compound, space group, case, theory, remark, average volume per atom [A^3/atom], measured
SnZnCu2O4, "P4mm, no. 99", under an applied pressure of 4 GPa, PBE+D3(BJ), -, 12.3, -
GaCoKF6, "Imma, no. 74", -, PBE+U, -, 15.6, -
TaSiAs, "P4/nmm, no. 129", -, MACE-MPA-0 (machine-learned potential), -, 16.2, volume 16.03 Å³/atom (diffraction)
magnesium chromite, "Fd-3m, no. 227", uniaxial [111] strain of -0.8%, PET-OMat-S (machine-learned potential), not the ground state, 10.9, unstrained MgCr2O4 (Fd-3m): volume 10.33 Å³/atom (diffraction)
CrNaTe2, "R-3m, no. 166", -, DFT (PBE), -, 26.6, -
InI, F-43m, -, DFT (PBEsol), -, 57.0, InI (Cmcm): volume 37.35 Å³/atom (diffraction)
Y4Sc3AlN8, P2/m, -, DFT (PBEsol), -, 12.4, -
SnSi2Ge3, "Cc, no. 9", -, GFN1-xTB (tight binding), -, 24.4, -